DFT results

GeMgNa2O4 (C2/m) / GGA-PBEsol / theoretical direct gap Eg,dir: 2.799 eV
HfO6PbSc2 (R-3), at 3 GPa / GGA-PBEsol / theoretical direct gap Eg,dir: 3.251 eV
Al2AsP (Cm), +0.5% uniaxial strain along [100] / LAK / theoretical direct gap Eg,dir: 2.428 eV
As4Cd3Li4Zn (P-43m), at 4 GPa / WC / theoretical direct gap Eg,dir: 0.311 eV
IRb (P6_3/mmc), at 1 GPa, started as P63/mmc / B3LYP / theoretical direct gap Eg,dir: 5.194 eV [lab value: IRb (rocksalt, Fm-3m) at ambient pressure: band gap = 6.1 eV]
BiO6Sr2Ta (R-3), +3% biaxial strain in the (0001) plane / optB88-vdW / theoretical direct gap Eg,dir: 2.348 eV
AlGaSb2 (P3m1), at 20 GPa / r2SCAN meta-GGA / theoretical direct gap Eg,dir: 1.351 eV
moissanite-6H (CSi), started as P63mc (form 2) / PBE0@PBE / theoretical direct gap Eg,dir: 4.835 eV [lab value: CSi (3C, F-43m): smallest direct gap = 6.0 eV (298 K)]
BiClCuP (Pmn2_1) / HSE06 hybrid DFT / theoretical direct gap Eg,dir: 1.326 eV
O2Ti (P3_221) / PBEsol0 / theoretical direct gap Eg,dir: 5.772 eV [lab value: O2Ti (anatase, I41/amd): smallest direct gap = 3.98 eV (experiment quoted from earlier work)]
O6PbSrTi2 (Pmm2) / GGA-PBEsol / theoretical direct gap Eg,dir: 2.189 eV
trigonal Te (P3_221), +1.2% uniaxial strain along [0001] / HSEsol / theoretical direct gap Eg,dir: 0.484 eV [lab value: unstrained Te (P3121): band gap = 0.33 eV (0 K, direct)]